Simulation summary

Formula & Space group & Case & Theory & Remark & Calculated band gap [eV] & measured \\
\hline
MgGeO3 ilmenite & - & - & DFT-PBE & - & 3.66 & MgGeO3 (Pbca): optical gap 5.68 eV (polycrystal, 295 K, diffuse reflectance) \\
MoSSe & No. 164 & - & HSE06@PBE & - & 1.05 & MoSSe (Janus 1H monolayer, P3m1): optical gap 1.75 eV (monolayer, 77 K, photoluminescence) \\
AgCuRu(100) slab & No. 107 & 5.2 Å film & DFT-PBEsol & - & 0.00 & - \\
Ag3SbSe3 & No. 161 & - & LAK & - & 1.07 & - \\
IrSe2 & C2/m & - & AM05 & - & 0.00 & IrSe2 (Pnma): optical gap 1.0 eV (300 K, direct, approximate) \\
Ca2P(10-11) slab & No. 166 & 14.2 Å film & DFT-r2SCAN & - & 0.00 & - \\
NiPtFe2(110) slab & No. 47 & 8.5 Å film & WC & - & 0.00 & - \\
α-MgCl2 & - & two-dimensional (2D) nanosheet, 1 layer & LDA (VWN) & - & 5.80 & bulk MgCl2 (R-3m): band gap 7.5 eV (estimated from Cl K X-ray emission and absorption spectra) \\
GaInP2(11-20) slab & No. 156 & 6.0 Å film & HSE06@PBE & - & 1.72 & bulk Ga0.5In0.5P (alloy, F-43m): band gap 1.9 eV (298 K, direct, random alloy (disordered Ga/In)) \\
Ru2Si(001) slab & No. 62 & 7.4 Å film & DFT-PBE & - & 0.00 & - \\
Zr2CSn MAX phase(11-20) slab & - & 8.4 Å film & DFT-PBEsol & - & 0.00 & - \\
Pt2Si & I4/mmm & (100) surface, 9.9 Å film & optB86b-vdW & - & 0.00 & - \\
BAlAsBi & R3m & (11-20) surface, 5.9 Å film & HSE06@PBE & doubtful: the step to a band edge, which was taken from another method's bands, may not hold here & 0.28 & - \\
galena (PbS) & - & (001)-oriented surface, 18.0 Å film & DFT-HSE06 & - & 1.69 & PbS (Fm-3m): band gap 0.29 eV (at 4.2 K, by infrared absorption spectroscopy, on a natural sample) \\
α-CsCl & - & - & GW (G₀W₀@PBE) & - & 7.82 & band gap 8.1 eV \\
Sn2Si3Ge3C2 & P3m1 & - & DFT-PBEsol & - & 0.00 & - \\
Ga2AsSb(11-20) slab & No. 156 & 10.6 Å film & HSE06+D4 & - & 1.40 & bulk GaAs0.5Sb0.5 (alloy, F-43m): band gap 0.81 eV \\
SnGeHf2O8 & No. 44 & - & DFT-r2SCAN & - & 2.72 & - \\
Ti5Ni3Si8 & Pm & - & DFT-PBE & - & 0.00 & - \\
Ru2ThB2 & No. 70 & - & DFT-PBEsol & - & 0.00 & - \\
wurtzite InSb & P63mc & (11-20) surface, 9.4 Å film & DFT-r2SCAN & - & 1.30 & bulk InSb (F-43m): band gap 0.16 eV \\
ferroelectric TaLiO3 & - & - & PBE0 & - & 6.00 & band gap 4.8 eV (powder, UV-vis diffuse reflectance) \\
NiCoSi(110) slab & No. 216 & 5.7 Å film & DFT-PBEsol & - & 0.00 & - \\
Y2ClF(11-20) slab & No. 160 & 7.4 Å film & DFT (LDA) & doubtful: the gap is so narrow that the bands may be crossed or inverted & 0.03 & - \\